Simulation summary

* L10 AuCu [P4/mmm]: CHGNet 0.3.0 (machine-learned potential) volume 15 Å³ per atom [experiment: volume 14.39 Å³/atom (diffraction)]
* ScAlO3 perovskite [Pnma], +2.4% biaxial strain in the (001) plane: revPBE calculated band gap 4.6 eV
* GaAlAsSb [Pmm2]: DFT (PBE) lowest optical phonon at the zone centre (negative if imaginary) 67.10 cm⁻¹
* AsSbSeTe2, sheet: WC (remark: doubtful: it includes the strain energy of another functional's geometry) energy of formation -0.1 eV per atom
* TaPtS2Se2 [P-3m1], +0.5% biaxial strain in the (0001) plane: PBE+D3(BJ) strain normal to the (0001) plane -0.471 %
* Ti5SnAs6 [C2/m]: SevenNet-0 (machine-learned potential) volume 18 Å³ per atom
* Y4Pd4InBi [P4/m]: LAK density of states within about 0.2 eV of the Fermi level 0.580 states/eV per atom
* CsCl-type argentous fluoride, +2% biaxial strain in the (001) plane, other dimensions held: SCAN energy relative to the unstrained cell 4.922 meV/atom, mean in-plane stress, positive in tension 4.088 GPa
* lonsdaleite (C) [P63/mmc]: GFN1-xTB (tight binding) shear modulus (Hill average) 513.4 GPa, Young's modulus (Hill average) 1164 GPa, energy relative to the R-3m structure -187.8 meV/atom, Poisson's ratio (Hill average) 0.133, Vickers hardness (empirical estimate) 77.52 GPa [experiment: C (diamond, Fd-3m): shear modulus 535.7 GPa (isotropic polycrystal average), Young's modulus 1140 GPa (approximate), Poisson's ratio 0.07 (indenter), hardness 8000 kgf/mm²]
* Ag4CuNiIn2 [Pmm2]: WC density of states within about 0.2 eV of the Fermi level 0.404 states/eV per atom
* GdRu3Si2 [P6/mmm]: MACE-MPA-0 (machine-learned potential) elastic constant C44 77.43 GPa, Poisson's ratio (Hill average) 0.342, longitudinal speed of sound in a polycrystal 5.425 km/s, transverse speed of sound in a polycrystal 2.658 km/s, elastic Debye temperature 349.4 K
* Ta6O [C2/m], -3% biaxial strain in the (001) plane, other dimensions held: DFT (PBEsol) density of states within about 0.2 eV of the Fermi level 0.514 states/eV per atom, energy relative to the unstrained cell 51.35 meV/atom, mean in-plane stress, positive in tension -18.12 GPa
* NiSi2 [Fm-3m], -0.8% biaxial strain in the (110) plane: GFN1-xTB (tight binding) volume 15 Å³ per atom [experiment: unstrained NiSi2 (Fm-3m): volume 13.17 Å³/atom (diffraction)]
* Sr2ZrMnO6 [P4/mmm]: DFT (r2SCAN) (remark: not the ground state) net moment 0.3 μB per atom
* Mg2CdZn5O8 [Cm]: DFT (r2SCAN) shortest distance from O to its first shell of neighbours 1.933 Å, longest distance from O to its first shell of neighbours 2.205 Å
* AlB2-type erbium disilicide, +1% uniaxial strain along [0001]: DFT (PBEsol) volume 18 Å³ per atom
* MgZn2O3 [P3m1], +1.5% biaxial strain in the (0001) plane: DFT (PBE) energy relative to the unstrained cell 3.396 meV/atom, mean in-plane stress, positive in tension 2.923 GPa
* cubic perovskite rubidium trifluorozincate [Pm-3m], +2.25% shear strain between [110] and [001]: rSCAN calculated smallest direct gap 6.127 eV
* Nb2S3Te [P3m1]: PBE+D3(BJ) lattice constant a 3.378 Å, lattice constant c 12.26 Å, density 5.615 g/cm³, mean distance to the nearest neighbour 2.517 Å
* KCdCO3F [P-6m2]: DFT (r2SCAN) (remark: doubtful) hole mass (harmonic mean over directions) 5.737 m_e
* Bi2OTe2 [P4/nmm]: PET-OMat-S+D3(BJ) (machine-learned potential) volume 28 Å³ per atom
* InGaBi2 [P4/mmm], +3% biaxial strain in the (001) plane: DFT (PBE) density of states within about 0.2 eV of the Fermi level 0.551 states/eV per atom, mean Fermi velocity 9.074 10⁵ m/s, energy relative to the unstrained cell 6.590 meV/atom, mean in-plane stress, positive in tension 1.233 GPa
* columbium (Nb): DFT (PBE) volume 18 Å³ per atom [experiment: volume 17.98 Å³/atom (diffraction)]
* Ge2CO2 [I-4m2], -3% biaxial strain in the (001) plane: PBE+D3(BJ) lowest optical phonon at the zone centre (negative if imaginary) 165.3 cm⁻¹, mean electronic relative permittivity 4.694, long-wavelength refractive index (mean over directions) 2.167